First-principles data

Experimentally, unstrained PdGe (Pnma) has a volume of 15.75 Å³/atom (diffraction). Within BEEF-vdW, MnP-type palladium monogermanide (-1.2% (001) biaxial strain) is found to have a V/N of 16.8 A^3/atom.

CdCoAl<sub>4</sub>O<sub>8</sub> (F-43m) was studied in HSE06, where its V/N equals 10.0 A^3/atom.

When Se (P3121) is measured, the bulk modulus is 8.3 GPa (298 K). selenium (Pm-3m) was studied in LDA, where its bulk modulus equals 83 GPa.

ZrIrSb (P-62m) was studied in r2SCAN, where its formation enthalpy equals -0.75 eV per atom.

Within HISS, La<sub>8</sub>Al<sub>2</sub>Sb<sub>2</sub>SeS<sub>3</sub> (C2/m) is found to have a V/N of 30.0 A^3/atom.

C<sub>4</sub>N<sub>5</sub>Te<sub>3</sub> (P-1) was studied in r2SCAN (remark: doubtful: it includes the strain energy of another functional's geometry), where its formation enthalpy equals 0.55 eV per atom.

Rb<sub>2</sub>LiCrH<sub>6</sub> (P-3m1) was studied in PBEsol+DMFT, where its maximum long-time d-shell magnetic moment in the paramagnetic phase equals 3.285 μB and its largest instantaneous d-shell magnetic moment equals 3.462 μB.

Within LAK, Mn<sub>5</sub>Ni (Amm2) (uniaxially strained by +3% along [010]) is found to have a density of states N(E) averaged over approximately E<sub>F</sub> ± 0.2 eV of 1.234 states/eV per atom.

Y<sub>3</sub>Mg<sub>4</sub>Al<sub>2</sub> (C2/m) was studied in HSE06, where its lowest zone-centre optic mode frequency (negative when imaginary) equals 67.82 cm⁻¹.

Within HSE06, CdSiAs2 (Cm) is found to have a density of states N(E) averaged over approximately E<sub>F</sub> ± 0.4 eV of 0.173 states/eV per atom.

Within GW (G₀W₀@HSE06), BaGe<sub>3</sub>O<sub>4</sub> (P-62c) is found to have a computed E<sub>gap</sub> of 3.70 eV.

SrAu<sub>3</sub>Ga (P4/nmm) was studied in SevenNet-0 (machine-learned potential), where its bulk modulus equals 57 GPa.

Sr<sub>2</sub>HfSnO<sub>6</sub> (P4/mmm) was studied in HSE06 (remark: doubtful: it includes the strain energy of another functional's geometry), where its formation enthalpy equals -2.91 eV per atom.

Ni<sub>2</sub>Cu<sub>3</sub> (Immm) (+2% (100) biaxial strain) was studied in AM05, where its computed E<sub>gap</sub> equals 0.00 eV.

Mg<sub>4</sub>Pt<sub>2</sub>Ag (R-3m) (-2.4% equibiaxial strain in (0001), other strain components zero) was studied in HSE06, where its density of states N(E) averaged over approximately E<sub>F</sub> ± 0.2 eV equals 0.278 states/eV per atom.

Hf<sub>3</sub>NbC<sub>2</sub>Si<sub>2</sub> (P3m1) (under uniaxial strain of +4.5% in the [1-100] direction, other dimensions fixed) was studied in r2SCAN, where its density of states N(E) averaged over approximately E<sub>F</sub> ± 0.2 eV equals 0.426 states/eV per atom, its E<sub>strain</sub> equals 23.00 meV per atom and its longitudinal stress in uniaxial tension (+) or compression (−) equals 10.62 GPa.